Calculated properties

crystal  symmetry  system  theory  remark  result  experimental value
Be2AsN3  Imm2, no. 44  -  DFT-HSE06  -  formation energy from the elements -0.6 eV/atom  -
SmAc3Be4O10  P1, no. 1  (101) slab  DFT-r2SCAN  -  surface energy γ 1.2 J/m²  -
InTiNbO6  P42nm  -  r²SCAN with the gap of HSE06, with independent particles  -  optical constant k of the film at 248 nm 0.90; n (film, λ = 248 nm) 3.08  -
WMoO6  R3, no. 146  -  r²SCAN+U  -  volumetric mass density 5.82 g/cm^3; ΔE vs. competing phases 19 meV/atom  -
TiW  Fd-3m, no. 227  (110) slab  DFT-PBEsol  -  surface energy γ 2.6 J/m²  -
Pd5Zn2In2  P4/mmm  -  DFT-r2SCAN  -  shear modulus G 43 GPa; elastic modulus 117 GPa  -
LaPtSi2  Cmcm, no. 63  (100) slab  DFT-r2SCAN  -  surface energy γ 1.4 J/m²  -
LiWAs  F-43m, no. 216  -  r²SCAN+rVV10  -  volume per atom 16 A^3/atom  -
CuScO3  Pnma, no. 62  -  r²SCAN+U+rVV10  -  formation energy from the elements -2.2 eV/atom  -
Re3ON  P6_3mc, no. 186  -  r²SCAN, with independent particles  -  optical constant k of the film at 365 nm 2.32; n (film, λ = 365 nm) 3.71  -
Tl2Pb  P-3m1, no. 164  -  DFT-r2SCAN  -  formation energy from the elements 0.0 eV/atom  -
YMg5Al9C10  Cm, no. 8  -  r²SCANh  without LO-TO splitting  highest Γ-point phonon frequency 804 cm⁻¹  -
La5Ir2B6  R-3m, no. 166  -  DFT-r2SCAN  the magnetic order is undecided  magnetization M 0.0 μB/atom  -
LiLu2AgMg8S12  P2/m, no. 10  -  DFT-r2SCAN  -  volumetric mass density 3.89 g/cm^3; crystal binding energy relative to isolated atoms 4.27 eV/atom  -
scandium orthotantalate  I-4m2, no. 119  (100) slab  DFT-r2SCAN  -  surface energy γ 0.9 J/m²  -
HgAl2SiAs4  Pmn2_1, no. 31  (010) slab  DFT-r2SCAN  -  surface energy γ 0.6 J/m²  -
lithium fluoroborate  Cmcm, no. 63  -  r²SCAN+rVV10  -  formation energy from the elements -3.2 eV/atom  LiBF4 (P3121): formation enthalpy = -1839 kJ/mol (298 K, reaction calorimetry)
OsGaAs  C2/m, no. 12  -  r²SCAN+rVV10  -  magnetization M 0.0 μB/atom  -
Ni2Be3Si  P-3m1, no. 164  -  DFT-r2SCAN  -  volume per atom 9 A^3/atom  -
CaY4As4Te  I4/m  -  DFT-r2SCAN  -  computed E_gap 0.0 eV  -
Hf2ZrO6  Imma, no. 74  -  DFT-r2SCAN  -  magnetization M 0.0 μB/atom  -
Au3Sn2Ge3As6  I-43m, no. 217  -  DFT-HSE06  -  computed min. direct gap 0.26 eV  -
O3-NaScO2  -  -  DFT-r2SCAN  -  volumetric mass density 3.58 g/cm^3; ΔE vs. competing phases -196 meV/atom; crystal binding energy relative to isolated atoms 5.81 eV/atom  -
C17H50Br  P1, no. 1  -  r²SCAN+rVV10  -  formation energy from the elements -0.2 eV/atom  -